compound	symmetry	system	theory	remark	highest zone-center phonon frequency [cm⁻¹]	experiment
monoclinic Ba2CaWO6 (barium calcium tungsten oxide)	C2/m	-	r²SCAN	without LO-TO splitting	830	Ba2CaWO6 (I4/m): highest zone-centre phonon 834 cm⁻¹ (powder, Raman)
Hf4C3N	P4/mmm	-	GGA-PBEsol	without LO-TO splitting	617	-
cubic Nb3W	Pm-3n	shear strain of +2.25% between the [001] and [110] directions	r²SCAN	without LO-TO splitting	253	-
trigonal Ge4SiC3	P3m1	-	GGA-PBEsol	without LO-TO splitting	998	-
monoclinic Sr2BiNbO6	C2/m	-	GGA-PBEsol	without LO-TO splitting	730	-
trigonal K2ThBr6	P-31m	uniaxial [11-20] strain of +2%, laterally clamped	rVV10	without LO-TO splitting	169	-
rhombohedral MgSnSe3	R-3	-	r²SCAN	without LO-TO splitting	245	-
tetragonal ordered GaSb0.4As0.6	I-4m2	-	PET-OMat-S (machine-learned potential)	without LO-TO splitting	245	-
tetragonal ZnSnBi2	I-42d	-	LDA	without LO-TO splitting	180	-
antiperovskite Co3CuN	-	-	SOGGA11	without LO-TO splitting	579	-
hexagonal Ir2Si	P-62m	-	HSE	without LO-TO splitting	454	-
RhPtAl2	Cmmm	on the lattice of RhNiAl2	r²SCAN	without LO-TO splitting	376	-
BaNi2Si	Pmmn	-	HSE12	without LO-TO splitting	369	-
ZnInAlSeTe3	P1	-	SevenNet-l3i5 (machine-learned potential)	without LO-TO splitting	317	-
tetragonal Sc4ZrN4	I4/m	-	SevenNet-0 (machine-learned potential)	without LO-TO splitting	503	-
trigonal In3P2	P-3m1	-	SOGGA11	without LO-TO splitting	220	-